| Formula | Space group | Case | lab value | Functional | Remark | Result |
|---|---|---|---|---|---|---|
| Ti₂V₂Au | #139 | - | - | r2SCAN | - | (ρλ)_c 16.17 10⁻¹⁶ Ω m² |
| NaCdI₃ | #12 | - | - | rVV10 | - | calculated band gap 1.80 eV |
| Cs₂Cd₂SPo₂ | #12 | uniaxially strained by +1% along [001] | - | PBEsol | - | energy difference ΔE with respect to the unstrained lattice 0.156 meV/atom; σ (uniaxial, tension positive) 0.168 GPa |
| Cu₂SnCl₆ | #146 | - | - | r²SCAN+D3(BJ) | - | E_form -0.93 eV/atom |
| Ti3V3Mo2WCo3 | Imm2 | - | - | rev-vdW-DF2 | - | density of states within about 0.4 eV of the Fermi energy 0.832 states/eV per atom |
| Ag₂HgSnS₂Se₂ | #42 | (001) in-plane biaxial strain of +2.4%, no out-of-plane cell relaxation | - | rVV10 | - | energy difference ΔE with respect to the unstrained lattice 9.342 meV/atom; ⟨σ∥⟩ (tension positive) 2.174 GPa |
| Y₆Pd₂LiAg₃ | #107 | - | - | PBEsol | - | longitudinal wave speed cL in a polycrystal 4.109 km s⁻¹; aggregate shear-wave velocity VS 2.117 km s⁻¹; Debye temperature derived from elastic moduli 250.6 K |
| TiNbSb | #107 | - | - | vdW-DF3-opt2 | - | density of states within about 0.2 eV of the Fermi energy 0.630 states/eV per atom; average Fermi velocity 3.610 10⁵ m/s |
| rutile ruthenium(IV) oxide | - | biaxially strained by -2.25% in the (001) plane | unstrained RuO2 (rutile, P42/mnm): highest zone-centre phonon 716 cm⁻¹ (single crystal, B2g, highest of Raman-active modes only, Raman scattering) | HSE06 | without LO-TO splitting | maximum zone-center phonon frequency (no LO-TO splitting) 782 1/cm |
| MnPd₂In | #225 | - | ordered moment 4.3 μB (powder, for Mn, neutron diffraction) | HSE06 | - | density of states within about 0.2 eV of the Fermi energy 0.332 states/eV per atom; spin polarization P close to the Fermi level -13.04 %; maximum site-projected spin moment 4.540 μB |
| Al4AsSe3 | I4/mmm | - | - | PBEsol | - | density of states within about 0.2 eV of the Fermi energy 0.312 states/eV per atom; polycrystalline shear modulus in the Voigt-Reuss-Hill approximation 36.12 GPa; isotropic Young's modulus in the Voigt–Reuss–Hill (VRH) scheme 93.77 GPa; elastic constant C11 156.8 GPa; elastic constant C12 39.57 GPa; elastic constant C13 39.14 GPa |
| Nb2TaMo | C2/m | - | - | HSE06 | - | density of states within about 0.2 eV of the Fermi energy 0.916 states/eV per atom; average Fermi velocity 6.227 10⁵ m/s |
| GaAlP₂ | #11 | - | - | PBEsol | - | atomic volume 20.6 Å³ per atom |
| Ca₂Rh₃P | #166 | - | - | HSE06 | - | wavenumber of the lowest-lying optical phonon at the Brillouin zone centre (negative if imaginary) 96.22 1/cm |
| Cs₂RbGaF₆ | #148 | - | - | DD-r²SCANH | - | calculated Eg^dir 11.96 eV |
| Se2I | C2/m | - | - | r²SCAN+D3(BJ) | - | average distance from the I site to its 2 nearest neighbors 2.873 Å |
| Y₆AlGaSe₄ | #12 | - | - | PET-OMAD-S (machine-learned potential) | without LO-TO splitting | maximum zone-center phonon frequency (no LO-TO splitting) 295 1/cm |
| Y₂ZrScSn₄ | #8 | - | - | r2SCAN | - | mean separation ⟨d⟩ between scandium and its 9 closest neighbors 3.245 Å; mean separation ⟨d⟩ between zirconium and its 9 closest neighbors 3.235 Å |
| TlSiTe₃ | #162 | - | - | LDA | - | atomic volume 29.3 Å³ per atom |
| pyrochlore Lu2Ge2O7 | Fd-3m | - | - | HSE06 | - | calculated band gap 5.30 eV |
| CsRbMg2As2 | P4mm | on the lattice of CsRbMg2P2 | - | DD-r²SCANH | - | calculated Eg^dir 2.536 eV |
| PtPd₆Ag | #225 | keeping the PtPd₆Cu lattice | - | LDA | - | density of states within about 0.2 eV of the Fermi energy 1.471 states/eV per atom |
| CaCdBr₂ | #166 | - | - | r²SCAN+rVV10 | - | atomic volume 39.1 Å³ per atom |
| CdHg₃O₄ | #6 | biaxially strained by +2% in the (010) plane | - | LDA | - | atomic volume 15.0 Å³ per atom |
| Mg₂CoSn | #194 | - | - | r2SCAN | - | length of lattice vector a 4.391 Å; c-axis length 8.658 Å; D_calc 5.197 g/cm^3; nearest-neighbor distance averaged over all atoms 2.682 Å; shortest Co–X distance (X in the first shell) 2.535 Å; longest Co bond length in the first coordination shell 2.946 Å |
| CsCl-type TiRu | - | shear strain of +6.75% between the [001] and [110] directions | - | r2SCAN | - | wavenumber of the lowest-lying optical phonon at the Brillouin zone centre (negative if imaginary) 211.2 1/cm |
| Fr₂AgGaF₆ | #225 | - | - | PET-MAD-S 1.6 (machine-learned potential) | - | wavenumber of the lowest-lying optical phonon at the Brillouin zone centre (negative if imaginary) -38.55 1/cm |
| In₇PSb₆ | #119 | - | - | PBEsol | - | wavenumber of the lowest-lying optical phonon at the Brillouin zone centre (negative if imaginary) 27.62 1/cm |
| La₂InAl | #123 | - | - | HSE06 | - | elastic constant C13 43.13 GPa; elastic constant C33 71.12 GPa; elastic constant C44 48.16 GPa; Poisson's ratio νH in the Hill approximation 0.261; longitudinal wave speed cL in a polycrystal 3.939 km s⁻¹; aggregate shear-wave velocity VS 2.239 km s⁻¹ |
| Ba₄Se₂BrCl₃ | #8 | - | - | PBEsol | - | bulk elastic modulus 33 GPa |
| LiSbS2 | Pnma | - | - | SevenNet-0+D3(BJ) (machine-learned potential) | - | polycrystalline shear modulus in the Voigt-Reuss-Hill approximation 9.91 GPa; isotropic Young's modulus in the Voigt–Reuss–Hill (VRH) scheme 27.19 GPa; Poisson's ratio νH in the Hill approximation 0.372; longitudinal wave speed cL in a polycrystal 3.586 km s⁻¹; aggregate shear-wave velocity VS 1.619 km s⁻¹; Debye temperature derived from elastic moduli 196.5 K |
| Al₇P₃As₄ | #160 | - | - | GAM | - | calculated Eg^dir 2.242 eV |